Simulation summary

According to DFT-r2SCAN, SnSb2S2Te2 [R3m] (remark: doubtful: the gap is so narrow that the bands may be crossed or inverted) has a theoretical E_g of 0.08 eV.

When unstrained Ta2Si (I4/mcm) is measured, the band gap is 0 eV (metallic, no gap). At the DFT-PBEsol level, tetragonal Ta2Si [I4/mcm] (+1.5% biaxial strain in the (001) plane) shows a theoretical E_g of 0.00 eV.

At the HSE03+SOC level, trigonal RuCu2Al3 [P-3m1] shows a theoretical E_g of 0.00 eV.

As measured, unstrained FeGe (hexagonal kagome (CoSn type), P6/mmm) has a band gap of 0 eV (metallic, no gap). At the HISS level, hexagonal FeGe [P6/mmm] (-1.5% biaxial strain in the (10-10) plane) shows a theoretical E_g of 0.00 eV.

According to DFT-PBEsol, orthorhombic ZrIrCu [Cmcm] (at 15 GPa) has a theoretical E_g of 0.00 eV.

At the DFT-r2SCAN level, YClBr2 [C2/m] (+2.25% biaxial strain in the (001) plane, other dimensions held) shows a theoretical E_g of 4.65 eV.

At the BEEF-vdW level, rhombohedral PbSnTe2 [R-3m] shows a theoretical E_g of 0.58 eV.

At the DFT-HSE06 level, trigonal TiMoSi3C5 [P3m1] (-1% biaxial strain in the (0001) plane) shows a theoretical E_g of 0.00 eV.

According to GLLB-SC, orthorhombic Cd3Te2Se [Cmc21] has a theoretical E_g of 1.38 eV.

At the DFT-r2SCAN level, monoclinic ZnCd2Al3Bi3Se3 [Cm] (remark: doubtful: the gap is so narrow that the bands may be crossed or inverted) shows a theoretical E_g of 0.02 eV.

According to DFT-HSE06, Be5Se2Te3 [I-4m2] (at 6 GPa) has a theoretical E_g of 2.41 eV.

As measured, unstrained MgO (rock-salt, Fm-3m) has a band gap of 7.8 eV (approximate). At the DFT-HSE06 level, B1 MgO (-1% uniaxial strain along [001]) shows a theoretical E_g of 6.64 eV.

At the DFT-HSE06 level, triclinic NaVOBr3Cl [P1] shows a theoretical E_g of 1.67 eV.

According to SOGGA, tetragonal MgHg2Te3 [I-4m2] (on the lattice of CdHg2Te3) (remark: doubtful: the gap is so narrow that the bands may be crossed or inverted) has a theoretical E_g of 0.14 eV.

According to DD-r²SCANH, trigonal GaAl2P3 [P3m1] has a theoretical E_g of 2.42 eV.

At the DFT-HSE06 level, rhombohedral RbBrF6 [R-3m] (-1.5% biaxial strain in the (10-10) plane) shows a theoretical E_g of 5.32 eV.

At the DFT-r2SCAN level, cubic BeCd3S4 [P-43m] (on the lattice of BeZn3S4) shows a theoretical E_g of 2.71 eV.

At the DFT (LDA) level, cubic MnFe2Al [Fm-3m] (remark: not the ground state) shows a theoretical E_g of 0.00 eV.

At the TPSS level, NbMoVCrC2 [P4mm] shows a theoretical E_g of 0.00 eV.

According to DD-r²SCANH, ZnAsS3 [C2/m] (+1% biaxial strain in the (001) plane) has a theoretical E_g of 2.92 eV.

At the DFT-HSE06 level, AlInGaAsP2 [C2221] shows a theoretical E_g of 2.08 eV.

According to DFT-HSE06, Al4PN2Sb [P-4m2] has a theoretical E_g of 0.00 eV.

At the DFT-HSE06 level, orthorhombic PbGe3 [Cmcm] shows a theoretical E_g of 0.00 eV.

According to DFT-HSE06, LaIr2Ga2 [I4/mmm] has a theoretical E_g of 0.00 eV.